MACE-MPA-0 (machine-learned potential) run on TiMo2IrO8 [P2/m] finished: volume = 12 Å³ per atom
MACE-MPA-0+D3(BJ) (machine-learned potential) run on ferroelectric LiNbO3 [#161] finished: shear modulus (Hill average) = 51.74 GPa, Young's modulus (Hill average) = 133.0 GPa, elastic constant C11 = 185.7 GPa, elastic constant C12 = 62.42 GPa, elastic constant C13 = 59.14 GPa, elastic constant C33 = 195.5 GPa; vs experimental value: shear modulus = 68 GPa, Young's modulus = 170 GPa, C11 = 203 GPa (trigonal, 298 K), C12 = 55 GPa (single crystal, 298 K), C13 = 75 GPa (single crystal, constant field), C33 = 245 GPa (trigonal, single crystal, 298 K)
PBEsol+D3(BJ) run on monoclinic Mg3Zn3SSe5 [#8] (remark: doubtful: it includes the strain energy of another functional's geometry) finished: formation energy = -0.9 eV per atom
MEAM (force field) run on cubic Mn [#225] finished: volume = 13 Å³ per atom; vs experimental value: Mn (I-43m): volume = 12.20 Å³/atom (diffraction)
SevenNet-0 (machine-learned potential) run on trigonal HgTiN2 [#156], (11-20) surface plane, 6.9 Å thick film finished: surface energy = 0.6 J/m²
LDA run on monoclinic In2AlN2As [#8] finished: volume = 17 Å³ per atom
PET-OMAD-S (machine-learned potential) run on monoclinic GeSi3 [#10] finished: volume = 21 Å³ per atom
PW91 run on Pd2Ni3, (100) film, about 7 Å thick ({211} on the underlying cubic axes) finished: work function = 5.0 eV